Ca2SrIrO6 (Fm-3m) by PBEsol => magnetic moment 0.16 μB per atom
Al₂NiCo (P4/mmm), external pressure of 8 GPa by LDA (remark: without LO-TO splitting) => ω_max(Γ) 422 cm^-1
In₃AlPAs₃ (Pm), external pressure of 1.5 GPa by PBE => largest P–ligand distance in the first coordination shell 2.579 angstrom, volume change -2.472 %
Sn₂Si₄C₃Ge₃ (Cm) by PET-OMat-S (machine-learned potential) => frequency of the lowest Γ-point optical mode (negative values denote imaginary frequencies) 44.58 cm^-1
Zn₃Mg₄O₇ (C2/m), C2/m ordering, 48% unlike pairs by PBEsol => total-energy difference E − E(ordered Cm) 0.128 meV atom⁻¹
Bi₂V₃Sc₃ (Amm2) by optB88-vdW (remark: doubtful) => ΔH_f 0.08 eV per atom
MgCl₂ (anhydrous magnesium chloride) (Pmma) by r2SCAN+D4 => calculated VBM–CBM gap 5.19 eV; vs lab value: MgCl2 (R-3m): band gap 9.2 eV
PbSnSe₂ (R3̄m), biaxially strained by -3.6% in the (101̄0) plane by PET-MAD-S 1.6 (machine-learned potential) => total energy per atom referenced to zero strain 16.13 meV atom⁻¹, half-trace of the in-plane stress tensor (compression negative) -2.561 GPa
rock salt lead monoselenide (Fm3̄m) by PBE => average volume per atom 30.1 A^3/atom; vs lab value: volume 28.67 Å³/atom (298 K, diffraction)
BaSrTi₂O₆ (BST 50/50) (P4mm), +3% biaxial strain parallel to (001), zero out-of-plane strain by optB88-vdW => harmonic average of the effective mass of holes over crystal directions 1.235 m_0, total energy per atom referenced to zero strain 25.93 meV atom⁻¹, half-trace of the in-plane stress tensor (compression negative) 10.10 GPa
ZnCdSSe (P3m1) by PBEsol => average volume per atom 23.4 A^3/atom
EuZrS2F2 (P4mm) by PBEsol => calculated VBM–CBM gap 0.00 eV
MoWS₄, sheet by PBEsol => CBM depth below vacuum 4.01 eV
Bi2FeAlO6 (R3) by PBEsol => bulk elastic modulus 126 GPa
InScN₂ (P4/mmm), uniaxial [110] strain of -0.5% by LDA => average volume per atom 11.7 A^3/atom
19H-SiC (P3m1), +2% biaxial strain in the (10-10) plane by PBEsol => calculated minimum direct band gap 2.917 eV; vs lab value: unstrained SiC (3C, F-43m): smallest direct gap 6.0 eV (298 K)
Pb2GeSiO8 (C2/m) by HSE06@PBE (remark: doubtful: the step to a band edge, which was taken from another method's bands, may not hold here) => calculated minimum direct band gap 0.249 eV
In₃AsSb₂ (Imm2) by r2SCAN => G_VRH 24.01 GPa, aggregate Young's modulus Y (VRH) 62.14 GPa, ν_VRH 0.294, empirical Vickers hardness estimate 3.626 GPa, longitudinal wave velocity of the polycrystalline aggregate 3.840 km s⁻¹, transverse elastic wave velocity in the polycrystal 2.075 km s⁻¹
MoNbTi₂S₈ (C2/m), biaxially strained by +1% in the (100) plane by PBEsol => cell parameter a 11.40 angstrom, b-axis length 6.942 angstrom, c-axis length 6.694 angstrom, volumetric mass density 4.102 g/cm3, mean nearest-neighbour distance 2.411 angstrom, shortest Nb nearest-neighbour distance 2.441 angstrom
Re₃B (Cmcm), biaxially strained by -1.5% in the (001) plane by r2SCAN => largest Re–ligand distance in the first coordination shell 2.220 angstrom, relative change in the (001) interplanar spacing 1.664 %
ZnHgPI (Pmm2), biaxially strained by -2% in the (001) plane by PET-OMAD-S (machine-learned potential) => average volume per atom 27.4 A^3/atom
MoTe₂ (molybdenum(IV) telluride), sheet, uniaxial ε = +4.8% along the shortest lattice translation by LDA => CBM depth below vacuum 4.16 eV
RhNiCsF₆ (Imma) by r2SCAN => maximum local spin moment 1.750 μB
orthorhombic perovskite monostrontium ruthenate, biaxially strained by -2.4% in the (100) plane by PBEsol => density of states within about 0.4 eV of the Fermi energy 0.792 states/eV per atom, total energy per atom referenced to zero strain 9.569 meV atom⁻¹, half-trace of the in-plane stress tensor (compression negative) -5.260 GPa